First-principles data

CoNiCuSn2 in P3m1
functional: DFT (r2SCAN)
formation energy: 0.01 eV per atom

cubic AuMn₃N in Pm3̄m, No. 221
functional: MACE-MPA-0 (machine-learned potential)
remark: not the ground state
volume: 12.5 Å³ per atom

orthorhombic F₆NO₂V in Cmmm, No. 65, at a pressure of 1 GPa
functional: HSE06+D3(BJ)
volume: 12.4 Å³ per atom

trigonal Be₂Hg₄Se₅Te in P3m1, No. 156
functional: DFT-PBEsol
bulk modulus: 52 GPa

γ-CuTi in P4/nmm, No. 129, (100)-plane biaxial strain: +1.2%
functional: DFT (r2SCAN)
volume: 14.2 Å³ per atom
experiment: unstrained CuTi (P4/nmm): volume = 14.22 Å³/atom (diffraction)

monoclinic Ba₂H₇Re in Cm, No. 8
functional: GLLB-SC
mean electron effective mass: 0.91 electron masses

trigonal CaGeO₆Se in P312, No. 149
functional: HISS+SOC
lowest optical phonon at the zone centre (negative if imaginary): 196.4 cm⁻¹

AsTeF in P63mc
functional: DFT (r2SCAN)
density: 5.495 g/cm³
mean distance to the nearest neighbour: 2.528 Å
lattice constant a: 3.805 Å
lattice constant c: 10.68 Å
mean distance from the As site to its 3 nearest neighbours: 2.431 Å